DFT results

Crystal; Space group; Case; observed; Functional; Remark; Result
CdAg₂SiSe₃Te; Cm; -1.5% biaxial strain in the (100) plane; -; SOGGA; -; V/N 25.5 Å³ per atom
PdTi₂N; R3̄m; -; -; PET-OMat-S (machine-learned potential); -; formation enthalpy -1.18 eV per atom
Ti4GaN2S; P-6m2; on the lattice of Ti4GaC2S; -; r²SCAN; -; "300 K lattice-scattering resistivity in the basal plane 30.44 μΩ-cm; ρ_c (phonon-limited, 300 K) 89.04 μΩ-cm; λ 0.504; electron MFP at room temperature 3.834 nm"
NaAgPtF6; P312; -; -; GGA-PBEsol; -; bulk modulus K 26 GPa
Ga3AlN4; I-42m; +2.4% biaxial strain in the (001) plane; -; GGA-PBEsol; -; V/N 11.4 Å³ per atom
scandium orthovanadate; P2/c; at 3 GPa; ScVO4 (I41/a) at ambient pressure: highest zone-centre phonon = 826.1 cm⁻¹ (powder, Raman); GGA-PBEsol; without LO-TO splitting; highest Γ-point phonon frequency 856 cm⁻¹
ordered Sn₁.₅Si₁.₅Pb; Amm2; -; -; r²SCAN; -; V/N 30.4 Å³ per atom
Ga₂InBSb₄; Pm; +3% biaxial strain in the (001) plane, other dimensions held; -; r²SCAN; -; "nearest-neighbor distance averaged over all atoms 2.546 Å; d_min(In–first shell) 2.771 Å; first-shell In bond distance (max.) 2.834 Å"
Ca₂SeH₂; I4/mmm; -; -; SCAN; -; computed direct band gap 2.703 eV
half-Heusler lithium magnesium nitride; -; -; -; GGA-PBEsol; -; "Hill-averaged shear modulus G_H 85.80 GPa; Hill Young's modulus E_H 201.9 GPa; c11 270.8 GPa; c12 20.71 GPa; c44 66.41 GPa"
Ru2AgGa4; I4/mmm; -; -; PET-OMat-S (machine-learned potential); -; "Hill-averaged shear modulus G_H 39.11 GPa; Hill Young's modulus E_H 106.3 GPa; c11 146.5 GPa; c12 129.8 GPa; c13 86.55 GPa; c33 231.5 GPa"
Fe7Ga; I4/mmm; -1.5% biaxial strain in the (110) plane; -; r²SCAN; -; net magnetization 2.22 Bohr magnetons per atom
LaBa₃; Cmmm; on the lattice of Ba3Sr; -; MS1; -; "N(E) within ~0.2 eV of E_F 1.690 states/eV per atom; mean carrier speed at the Fermi energy 1.974 10⁵ m/s"
Pd₅Hf; P2/m; -; -; GGA-PBEsol; -; "N(E) within ~0.4 eV of E_F 0.547 states/eV per atom; maximum phonon frequency at Γ (simulation cell) 218.5 cm⁻¹"
ordered Ta₂.₅Nb₀.₅Rh; P4̄m2; -; -; PET-OMAD-S (machine-learned potential); -; "Hill-averaged shear modulus G_H 96.61 GPa; Hill Young's modulus E_H 250.5 GPa; c11 386.4 GPa; c12 109.9 GPa; c13 116.2 GPa; c33 386.9 GPa"
ZrZnGa2; P4/mmm; -; -; GGA-PBEsol; -; elastic-constant Debye temperature T_D 401.9 K
Al₂NaS₃I; Cm; -2.25% biaxial strain in the (001) plane; -; GGA-PBEsol; -; V/N 25.4 Å³ per atom
BeCd3Te3Se; R3m; -; -; PET-OMAD-S (machine-learned potential); -; V/N 29.2 Å³ per atom
BiCa₃Ba₃Sb₂H₃; R32; -; -; SevenNet-0 (machine-learned potential); -; V/N 30.0 Å³ per atom
W₂TiSb; P4₂/mmc; -; -; SevenNet-0 (machine-learned potential); -; V/N 17.1 Å³ per atom
ZnCu₂Br₄; P4̄2m; -; -; HSE; -; lowest Γ-point phonon frequency excluding acoustic modes (imaginary reported as negative) 46.82 cm⁻¹
Ba3In2As4; C2/m; -; -; HSE; -; computed band-gap energy 0.66 eV
RhCaTlI₆; P312; -; -; PET-MAD-S 1.6 (machine-learned potential); -; "Hill-averaged shear modulus G_H 4.90 GPa; Hill Young's modulus E_H 13.08 GPa; c11 25.68 GPa; c12 15.43 GPa; c13 9.53 GPa; c33 12.24 GPa"
Sn2C; I-4m2; -; -; r²SCAN; -; computed band-gap energy 0.00 eV
CaCdZn2Te4; R3m; -; -; r²SCAN; -; "crystal density 4.891 g/cc; nearest-neighbor distance averaged over all atoms 2.725 Å; unit cell dimension a 4.508 Å; unit cell dimension c 45.94 Å; average distance from the Ca site to its 4 nearest neighbors 3.001 Å"
PdIn; Pm-3m; -; band gap = 0 eV (B2, a metal, no gap); LDA+SOC; -; computed band-gap energy 0.00 eV
AlPd₂La; Pmmn; -; -; WC; doubtful; N(E) within ~0.2 eV of E_F 0.530 states/eV per atom
ZnCuTi; P6₃/mmc; -; -; GGA-PBEsol; -; formation enthalpy -0.16 eV per atom
InGa5AlSb7; R3m; -; -; HSE; -; computed band-gap energy 0.59 eV
Zn₂BeCdS₄; P3m1; -; -; HSE; -; "crystal density 3.987 g/cc; nearest-neighbor distance averaged over all atoms 2.280 Å; unit cell dimension a 3.799 Å; unit cell dimension c 12.68 Å; average distance from the Cd site to its 4 nearest neighbors 2.486 Å"
Rh₂HfSc; Fm3̄m; -; -; r²SCAN; -; V/N 16.9 Å³ per atom
PtTa; Cmcm; +1.5% biaxial strain in the (010) plane; -; GGA-PBEsol; -; lowest Γ-point phonon frequency excluding acoustic modes (imaginary reported as negative) 81.71 cm⁻¹